First-principles data

GeO4Si (space group No. 65), (010)-oriented surface, 12.4-Å-thick slab
functional: rev-vdW-DF2
CBM depth below vacuum: 5.90 eV

Mg4SnSi3N8 (space group C2), neutral Sn-on-Mg antisite (site 1 of 3), 32-atom cell
functional: GGA-PBE
average outward displacement of the defect's nearest neighbors: 0.215 Å
maximum host-atom displacement: 0.313 Å

fluorite CdF2 (space group Fm-3m)
functional: WC
calculated band gap: 2.90 eV
experimental value: band gap 7.8 eV (an indirect gap, at an unstated temperature)

NW (space group No. 186), (10-10)-oriented surface, 5.0-Å-thick slab
functional: GGA-PBE
remark: doubtful: it includes the strain energy of another functional's geometry
surface energy: 1.05 J/m2

HfO4Sn (space group No. 51)
functional: HSE06@PBE
calculated band gap: 4.53 eV

BiCu3S3 (space group No. 19)
functional: GGA-PBEsol
remark: doubtful: it includes the strain energy of another functional's geometry
E_f: -0.22 eV atom⁻¹
experimental value: formation enthalpy -210 kJ/mol (at 298 K, by electromotive force measurements)

CuAl3 (space group P4/mmm), Sn substituting for Al (next to 12 Al), 1 in 24
functional: r²SCAN
substitution energy E_sub: 0.91 eV

As6B5Ga (space group No. 8), neutral As vacancy (site 4 of 6), 36 atoms/cell
functional: GGA-PBE
average outward displacement of the defect's nearest neighbors: 0.271 Å
maximum host-atom displacement: 0.358 Å

NiPtSi2 (space group No. 31), (100)-oriented surface, 7.0-Å-thick slab
functional: GGA-PBEsol
mean nearest-neighbour distance: 2.303 Å
film thickness (nucleus to nucleus): 5.253 Å
shortest interatomic distance: 2.229 Å

C2NbTa (space group No. 187)
functional: SevenNet-0 (machine-learned potential)
remark: without LO-TO splitting
maximum zone-center phonon frequency (no LO-TO splitting): 611 cm^-1

Ni3Sn4 (space group No. 12), (001)-oriented surface, 5.0-Å-thick slab
functional: PET-OMat-S (machine-learned potential)
surface energy: 0.80 J/m2

antifluorite PRh2, neutral P-on-Rh antisite defect, 24-atom simulation cell, Rh-rich chemical potentials
functional: PET-OMat-S (machine-learned potential)
E_form: 4.73 eV

R8 Ge, (11-20)-oriented surface, 12.5 Å slab, dangling bonds saturated with H
functional: r²SCAN
calculated minimum direct energy gap: 0.660 eV

YSc2AlN4 (space group Pmm2)
functional: GGA-PBEsol
remark: doubtful: the cell and its end members may not have kept one structure
mixing energy relative to YSc3N4 and YAl3N4 in the Pmmm structure: 65.03 meV/atom

chalcopyrite AgGaSe2 (space group No. 122), (110)-oriented surface, 4.3-Å-thick slab
functional: GGA-PBEsol
ionization energy: 5.95 eV

Ge3Si2Sn (space group No. 156), neutral Si-on-Ge antisite defect (next to 3 Si and 1 Sn), 24 atoms/cell
functional: vdW-DF-C09
near-Fermi-level density of states (DOS, window half-width ≈ 0.4 eV): 0.079 states/eV per atom

AlGa3O6 (space group No. 8)
functional: GGA-PBEsol
E_f: -2.24 eV atom⁻¹

MoSeTe3W (space group No. 12), atomically thin sheet, thickness 1 layer
functional: rev-vdW-DF2
remark: doubtful
effective mass of electrons: 0.49 m₀

CoNi2Si6 (space group No. 139), (100)-oriented surface, 3.8-Å-thick slab
functional: GGA-PBEsol
electron work function: 4.42 eV

GaAl4As5 (space group I-4), (100) surface, 13.5 Å film
functional: PBE+D3
remark: doubtful: it includes the strain energy of another functional's geometry
surface energy: 1.37 J/m2

B4MgSc (space group No. 47), Cu-for-Mg substitution, 1 of 4 replaced
functional: GGA-PBE
near-Fermi-level density of states (DOS, window half-width ≈ 0.4 eV): 0.208 states/eV per atom

OSn (space group No. 31), atomically thin sheet, thickness 1 layer
functional: LDA
ionization energy: 5.67 eV
experimental value: OSn (P4/nmm): ionisation energy 4.65 eV (film, p-type, measured in air, photoelectron spectroscopy in air)

AlGa2N3 (space group No. 146), S-for-N substitution (site 3 of 4), 8.33% S-doped
functional: GGA-PBE
a: 5.627 Å
lattice constant c: 15.97 Å
average distance from the dopant site to its 4 nearest neighbors: 2.317 Å
ΔV_atom/V_atom: 6.771 %

Ge2N2O (space group No. 36)
functional: GGA-PBE
ρ_calc: 4.400 g/cm³
mean nearest-neighbour distance: 1.806 Å
a: 9.435 Å
cell length b: 5.842 Å
lattice constant c: 5.183 Å
mean interatomic distance between germanium and its 4 nearest neighbouring atoms: 1.833 Å
experimental value: a = 9.312, b = 5.755, c = 5.105 Å (diffraction, on the paper's own axes)

rhombohedral graphite (C), neutral monovacancy, 32-atom supercell at -0.75% (0001) epitaxial strain
functional: LDA
remark: doubtful
total spin magnetic moment of the cell: 0.438 Bohr magnetons
largest on-site spin moment: 0.052 Bohr magnetons

TiW4 (space group No. 166)
functional: PET-OMat-S (machine-learned potential)
bulk modulus B: 252 GPa

MgS4Y2 (space group No. 141), Ti-for-Y substitution, 1 of 8 replaced
functional: PET-OMat-S+D3(BJ) (machine-learned potential)
substitution energy E_sub: 2.45 eV

GeMgO2 (space group No. 62), (001)-oriented surface, 15.1-Å-thick slab
functional: r²SCAN
calculated minimum direct energy gap: 1.880 eV

CrCuF4 (space group No. 65)
functional: GGA-PBE
net magnetic moment μ: 0.50 μ_B/atom

PbSSnTe (space group No. 160), (11-20)-oriented surface, 8.6-Å-thick slab
functional: PET-MAD-S 1.6 (machine-learned potential)
surface energy: 0.18 J/m2

BiSbTe3 (space group No. 12), atomically thin sheet, number of layers: 2
functional: HSE
ionization energy: 4.98 eV

NNb (space group No. 109), (110)-oriented surface, 7.1-Å-thick slab
functional: GGA-PBEsol
CBM depth below vacuum: 2.76 eV